Calculated properties

Q: What does DFT-LDA give for trigonal Pb3S2Se (11-20) (P-3m1, trigonal) (slab thickness = 8.6 Å)?
A: The ionization energy is 4.94 eV.

Task: estimate the DFT (PBEsol) result for hexagonal NbSiC2 (11-20) (P6_3mc, hexagonal) (slab thickness = 6.4 Å).
Answer: ionization energy 4.18 eV

Task: estimate the PBE+D3(BJ) result for a sheet of B4N3P (R-3m) (5 layers) (remark: doubtful).
Answer: ionization energy 5.76 eV

Q: What does r2SCAN+rVV10 give for a free-standing 2D crystal of Sb2Te3 (diantimony tritelluride)?
A: The ionization energy is 5.24 eV.

Q: What does PBE+D3(BJ) give for the (100) face of tetragonal KAlF4 (potassium aluminium tetrafluoride) (I-4m2, tetragonal) (slab thickness = 11.0 Å)?
A: The ionization energy is 8.61 eV.

Task: estimate the DFT-LDA result for monoclinic SnGeS2 (010) (Cm, monoclinic) (slab thickness = 5.9 Å).
Answer: ionization energy 4.53 eV

Q: What does DFT (PBE) give for tetragonal thallium cadmium tin telluride Tl2CdSnTe4 (100) (I-42m, tetragonal) (slab thickness = 8.7 Å)?
A: The ionization energy is 5.41 eV.

Task: estimate the DFT (r2SCAN) result for the (11-20) surface of InGaZnO4 (R3m) (8.2 Å film).
Answer: ionization energy 6.22 eV

Task: estimate the DFT (r2SCAN) result for rhombohedral MgCd3S2Te2 (11-20) (R3m, rhombohedral) (slab thickness = 8.7 Å).
Answer: ionization energy 5.85 eV

Task: estimate the DFT-LDA result for the (101) surface of Mg4SiGe (P4/mmm) (14.5 Å film).
Answer: ionization energy 3.45 eV

Task: estimate the vdW-DF-cx result for beta-NbNO (010) (slab thickness = 7.5 Å).
Answer: ionization energy 3.08 eV

Q: What does DFT (PBEsol) give for the (110) face of cubic diamond (carbon) (H-terminated 15.1 Å slab)?
A: The ionization energy is 2.98 eV.

Q: What does DFT (PBEsol) give for tetragonal Bi2OSe2 (100) (P4/nmm, tetragonal) (slab thickness = 6.1 Å)?
A: The ionization energy is 4.79 eV.

Q: What does PBEsol+D3 give for a free-standing 2D crystal of monoclinic TlGa3Ge4Te4 (Cm, monoclinic) (2-layer stack) (remark: doubtful)?
A: The ionization energy is 4.38 eV.

Q: What does DFT (PBE) give for the (100) face of tetragonal ZrO2 (zirconium(IV) oxide) (P4_2/nmc, tetragonal) (slab thickness = 7.2 Å)?
A: The ionization energy is 5.99 eV.

Task: estimate the vdW-DF result for trigonal AlBN2 (11-20) (P3m1, trigonal) (slab thickness = 8.6 Å).
Answer: ionization energy 5.23 eV

Q: What does DFT (PBE) give for the (110) face of tetragonal HfZrO4 (hafnium zirconate) (I4_1/a, tetragonal) (slab thickness = 7.1 Å)?
A: The ionization energy is 5.64 eV.

Task: estimate the DFT (PBEsol) result for a free-standing 2D crystal of InGaSeS (remark: doubtful).
Answer: ionization energy 6.27 eV

Q: What does HSE06@PBE give for a free-standing 2D crystal of monoclinic Sn3S2Se4 (Cm, monoclinic) (1-layer slab) (remark: doubtful)?
A: The ionization energy is 6.61 eV.

Task: estimate the TPSS result for the (100) surface of rutile GeO2 (P42/mnm) (11.0 Å film).
Answer: ionization energy 8.46 eV

Task: estimate the DFT-LDA result for the (100) surface of Al3As2Sb (Imm2) (8.3 Å film).
Answer: ionization energy 5.38 eV

Task: estimate the DFT (PBE) result for tetragonal indium aluminum arsenide In2AlAs3 (100) (I-4m2, tetragonal) (slab thickness = 8.5 Å).
Answer: ionization energy 4.99 eV

Q: What does PW91 give for orthorhombic Cu3BrI2 (100) (Imm2, orthorhombic) (slab thickness = 4.2 Å)?
A: The ionization energy is 4.00 eV.

Experiment gives KCl (Fm-3m) an ionisation energy of 8.6 eV (slow-electron absorption).
Q: What does DFT-LDA give for the (110) surface of rock-salt KCl (Fm-3m) (6.6 Å film)?
A: The ionization energy is 5.59 eV.